Formula & Symmetry & System & observed & Functional & Remark & Result \\
\hline
Cd4SeS3 & P-43m & - & CdSe0.25S0.75 (alloy, P63mc): refractive index = 2.32 (film, transmission) & r²SCAN+D4 & - & lowest zone-centre optic mode frequency (negative when imaginary) 47.67 cm⁻¹; average electronic part of the relative permittivity 5.752; long-wavelength index of refraction (isotropic average) 2.398; ne − no 0.000 \\
WMoReSe9 & P3m1 & - & - & LDA & doubtful & density of states within about 0.4 eV of the Fermi energy 0.682 states/eV per atom \\
Sn2GeSi3N8 & Pm & - & - & PBE & without LO-TO splitting & top zone-centre optical mode 924 cm⁻¹ \\
PbGe2Te2Se & P1 & - & - & LDA & - & CBM effective mass 0.28 m_0 \\
In4TeSeS2 & - & free-standing 2D crystal & - & PBEsol & doubtful & CBM depth below vacuum 4.46 eV \\
Pt6MoNb & P-6m2 & - & - & r²SCAN+rVV10 & - & density of states within about 0.2 eV of the Fermi energy 0.546 states/eV per atom \\
Al3GaSb4 & P-4m2 & - & - & LDA & - & Hill shear modulus 30.54 GPa; modulus of elasticity (Hill average) 77.58 GPa; c11 103.0 GPa; c12 23.93 GPa; c13 42.09 GPa \\
Ni2Ge & Pnma & - & - & PBE & - & volume per atom 12.0 Å^3/atom \\
Sn2GeSiO6 & R3 & - & - & HSE06@PBE & - & computed band gap 2.67 eV \\
MoSnNa2O6 & R-3 & - & - & PBE & doubtful: it includes the strain energy of another functional's geometry & formation energy from the elements -1.81 eV/atom \\
Al4Te2SeS & Pm & +0.5% biaxial strain in the (100) plane & - & PET-OMat-S (machine-learned potential) & - & E_strained − E_unstrained 0.184 meV/atom; ⟨σ∥⟩ (tension positive) 0.184 GPa \\
rhombohedral TiBaO3 & R3m & uniaxially strained by -1% along [0001] & - & PBE & - & avg. transverse strain εT 0.092 % \\
InGa2Al3P6 & Pm & +1.5% biaxial strain in the (010) plane, other dimensions held & - & GLLB-SC & - & hole conductivity effective mass (directional harmonic mean) 0.358 m_0 \\
W2SrBaO8 & I-4 & ε_biax = +0.75% in the (001) plane & - & PBEsol & - & E_strained − E_unstrained 0.435 meV/atom; ⟨σ∥⟩ (tension positive) 0.917 GPa \\
anatase-type ZrO2 & - & - & ZrO2 (P21/c): volume = 11.70 Å³/atom (diffraction) & PBE & - & volume per atom 14.7 Å^3/atom \\
Re2Se3Te & P3m1 & - & - & PW91 & - & density of states within about 0.4 eV of the Fermi energy 0.774 states/eV per atom; largest atomic spin magnetic moment 0.003 μ_B \\
Ti3HfN4 & C2/m & ε_biax = +2.4% in the (100) plane & - & LAK & - & density of states within about 0.4 eV of the Fermi energy 0.396 states/eV per atom \\
SnMoS4 & P-4m2 & lattice fixed to that of HfSnS4 & - & SCAN & - & density of states within about 0.2 eV of the Fermi energy 0.843 states/eV per atom \\
AlGaYN3 & Cm & - & - & PET-OMAD-S (machine-learned potential) & - & volume per atom 12.7 Å^3/atom \\
Mn3Tm2Sb3O14 & C2/m & - & - & PBE+U & - & volume per atom 12.3 Å^3/atom \\
Ga3TeS2 & - & sheet, +3% uniaxial strain in its plane, at right angles to a shortest lattice vector & - & HSE06@PBE & - & computed band gap 2.13 eV \\
delafossite CuAlO2 & R-3m & +1.6% biaxial strain in the (0001) plane, other dimensions held & - & PBEsol & - & average nearest-neighbor distance ⟨dNN⟩ 1.879 angstrom; shortest Al nearest-neighbour distance 1.928 angstrom; distance from aluminum to the furthest atom in its first coordination sphere 1.928 angstrom \\
GeO2 & I-4m2 & +2% biaxial strain in (100), no Poisson relaxation & unstrained GeO2 (rutile, P42/mnm): band gap = 4.68 eV & BLYP & - & computed band gap 3.33 eV \\
PbAg2Li & Fm-3m & - & - & PBE & without LO-TO splitting & top zone-centre optical mode 233 cm⁻¹ \\
WSeO6 & Pmma & - & - & PBE & - & formation energy from the elements -1.03 eV/atom \\
M'-TaYO4 & - & ε_biax = +0.8% in the (001) plane & - & PBE & - & lowest zone-centre optic mode frequency (negative when imaginary) 103.1 cm⁻¹; average electronic part of the relative permittivity 4.602; long-wavelength index of refraction (isotropic average) 2.145 \\
SnSi3Ge4 & Amm2 & -3% biaxial strain in (001), no Poisson relaxation & - & PBE & - & average nearest-neighbor distance ⟨dNN⟩ 2.404 angstrom; shortest Ge nearest-neighbour distance 2.355 angstrom; distance from germanium to the furthest atom in its first coordination sphere 2.562 angstrom \\
Bi4P2Te5Se & P3m1 & -2% biaxial strain in the (10-10) plane & - & PBEsol & - & c lattice constant 22.45 angstrom; D_calc 7.905 g/cm³; average nearest-neighbor distance ⟨dNN⟩ 2.907 angstrom; shortest P nearest-neighbour distance 2.751 angstrom; distance from phosphorus to the furthest atom in its first coordination sphere 2.882 angstrom; ε⊥ (normal to the (10-10) plane) 1.604 % \\
stannite-type SnCdCu2Se4 & - & - & - & PBE+D3(BJ) & without LO-TO splitting & top zone-centre optical mode 220 cm⁻¹ \\
SnHfMg4Si2N8 & P1 & - & - & revTPSS & doubtful & hole conductivity effective mass (directional harmonic mean) 2.494 m_0 \\
TaMo3S8 & Imm2 & -0.5% uniaxial strain along [001] & - & GFN1-xTB (tight binding) & - & computed band gap 0.00 eV \\
AlGaB2N4 & P3m1 & ε_biax = +1.5% in the (0001) plane & - & PBEsol & - & lattice parameter a 2.898 angstrom; c lattice constant 18.87 angstrom; D_calc 4.218 g/cm³; average nearest-neighbor distance ⟨dNN⟩ 1.680 angstrom; shortest B nearest-neighbour distance 1.512 angstrom; distance from boron to the furthest atom in its first coordination sphere 1.756 angstrom \\